Computed values

Measurements on Ba4CoRe2O12 (R-3m) find a saturation moment per atom of 0.08421 μB (powder, 1.8 K, SQUID saturation magnetization).
Task: estimate the r2SCAN+U result for rhombohedral Ba4CoRe2O12 in #166 (remark: the magnetic order is undecided).
Answer: highest magnetic moment on any atom 2.65 μ_B, magnetization 0.13 T and E(lowest non-FM order) − E(FM) 0.0 meV per magnetic atom

Q: What does r2SCAN give for tetragonal ScCr2Al4 in #139?
A: The highest magnetic moment on any atom is 2.83 μ_B, the magnetization is 0.00 T, the magnitude of the spin polarization at the Fermi level is 0.0 % and the E(lowest non-FM order) − E(FM) is -242 meV per magnetic atom.

Q: What does HSE06 give for rhombohedral LiOsWO6 in #146?
A: The highest magnetic moment on any atom is 1.27 μ_B, the magnetization is 0.00 T and the E(lowest non-FM order) − E(FM) is -120 meV per magnetic atom.

Task: estimate the r2SCAN result for AgFeO3 in R-3c.
Answer: highest magnetic moment on any atom 2.84 μ_B, magnetization 0.97 T, magnitude of the spin polarization at the Fermi level 64 % and E(lowest non-FM order) − E(FM) 48 meV per magnetic atom

Q: What does r2SCAN give for tetragonal CsCoCrSe2 in #119?
A: The highest magnetic moment on any atom is 3.48 μ_B, the magnetization is 0.19 T and the magnitude of the spin polarization at the Fermi level is 100 %.

When CuSO4 (CuSO4 type, Pnma) is measured, the ordered moment is 0.8 μB (for Cu, neutron diffraction).
Q: What does r2SCAN give for monoclinic CuSO4 in #15?
A: The highest magnetic moment on any atom is 0.70 μ_B, the magnetization is 0.00 T and the E(lowest non-FM order) − E(FM) is -2 meV per magnetic atom.

Q: What does r2SCAN+U give for triclinic La4Mn2PdRhO12 in #2?
A: The highest magnetic moment on any atom is 3.37 μ_B, the magnetization is 0.42 T and the E(lowest non-FM order) − E(FM) is 27.8 meV per magnetic atom.

Task: estimate the r2SCAN+U result for Ac2MnPtO6 in Fm-3m.
Answer: highest magnetic moment on any atom 3.93 μ_B, magnetization 0.00 T and E(lowest non-FM order) − E(FM) -60.5 meV per magnetic atom

In the lab, Ca2NiWO6 (P21/c) shows an ordered moment of 1.94 μB (for Ni, at 10 K, by neutron diffraction, on a powder).
Q: What does r2SCAN give for double perovskite Ca2NiWO6?
A: The highest magnetic moment on any atom is 1.64 μ_B, the magnetization is 0.00 T and the E(lowest non-FM order) − E(FM) is -20 meV per magnetic atom.

Task: estimate the r2SCAN result for tetragonal RbMn2Sb2 in #139.
Answer: highest magnetic moment on any atom 4.10 μ_B, magnetization 0.00 T, magnitude of the spin polarization at the Fermi level 0.0 % and E(lowest non-FM order) − E(FM) -105 meV per magnetic atom

Q: What does r2SCAN give for rhombohedral Cs2Fe2O3F2 in #167?
A: The highest magnetic moment on any atom is 3.50 μ_B, the magnetization is 0.00 T and the E(lowest non-FM order) − E(FM) is -420 meV per magnetic atom.

Q: What does r2SCAN give for orthorhombic LiOsO3 in #52?
A: The highest magnetic moment on any atom is 1.11 μ_B and the magnetization is 0.00 T.